{"formula": "a random hcp Ru0.833Rh0.167 alloy", "xc": "r2SCAN", "a-axis length [Å]": 2.704, "lattice constant c [Å]": 4.273, "average Rh-Rh nearest-neighbor distance [Å]": 2.694, "⟨r_Rh-Ru⟩, mean bond length [Å]": 2.682, "average Ru-Ru nearest-neighbor distance [Å]": 2.672}
{"formula": "As-doped wurtzite AlN (8.33% anion substitution)", "case": "Al48N44As4 supercell, zero stress", "xc": "LDA", "remark": "not checked against measurements", "unit-cell dimension a [Å]": 3.158, "cell parameter c [Å]": 5.054}
{"formula": "TiCuGe", "sg": "Pnma", "case": "lattice parameters b < a < c", "xc": "r2SCAN", "length of lattice vector a [Å]": 6.265, "unit cell dimension b [Å]": 3.796, "cell parameter along the c axis [Å]": 7.248}
{"formula": "YPdIn", "sg": "P-62m", "observed": "a = 7.649, c = 3.819 Å (Fe2P type)", "xc": "r2SCAN", "length of lattice vector a [Å]": 7.692, "cell parameter along the c axis [Å]": 3.824}
{"formula": "Al-doped rutile TiO2 with 2 Al replacing Ti and 1 O vacancy per 8 formula units", "case": "epitaxial (100) film at a biaxial strain of -1%, most stable of the arrangements tested, P1 structure, in the ideal rutile frame", "xc": "PBEsol", "remark": "not checked against measurements", "length of lattice vector a [Å]": 4.603, "unit-cell dimension b [Å]": 4.503, "unit-cell edge length c [Å]": 2.919, "V/Z [Å3]": 30.23, "maximum deviation from 90° of the angles between lattice vectors [degrees]": 1.8}
{"formula": "Ti3B4", "sg": "Immm", "observed": "a = 3.259, b = 13.73, c = 3.032 Å (powder X-ray diffraction, on the paper's own axes)", "xc": "r2SCAN", "length of lattice vector a [Å]": 3.033, "unit cell dimension b [Å]": 3.2565, "cell parameter along the c axis [Å]": 13.7196}
{"formula": "Al-substituted rutile TiO2 with interstitial hydrogen (8-f.u. supercell, 1 Al_Ti, 1 H_i)", "case": "lowest-energy configuration found, (001) film under -2% biaxial strain, space group P1, ideal rutile axes with a ≤ b", "xc": "LDA", "remark": "not checked against measurements", "length of lattice vector a [Å]": 4.375, "unit-cell dimension b [Å]": 4.523, "unit-cell edge length c [Å]": 2.951, "V/Z [Å3]": 29.19, "maximum deviation from 90° of the angles between lattice vectors [degrees]": 0.7}
{"formula": "ZB Al0.67Sc0.33N containing 8.33% gallium (cation basis)", "case": "stress-free, Al28Sc16Ga4N48 SQS supercell, one configuration", "xc": "r2SCAN", "unit-cell dimension a [Å]": 4.548}